Computed values

r2SCAN predicts that ordered Mg0.8Zn0.2S (R3m, No. 160) (ε_[11-20] = -0.75%, uniaxial) has a volume of 21.9 Å^3/atom. MACE-MPA-0+D3(BJ) (machine-learned potential) predicts that NaS2TaO7 (Cmcm, No. 63) has a volume of 14.1 Å^3/atom. SCAN+rVV10 predicts that lead disulfide (PbS2) (I4/mcm, No. 140) has a volume of 23.4 Å^3/atom. In experiments on Cr2P (Imm2), the volume is 12.10 Å³/atom (diffraction). HSE06 gives Cr2P (Fm-3m) (remark: doubtful) a volume of 15.1 Å^3/atom.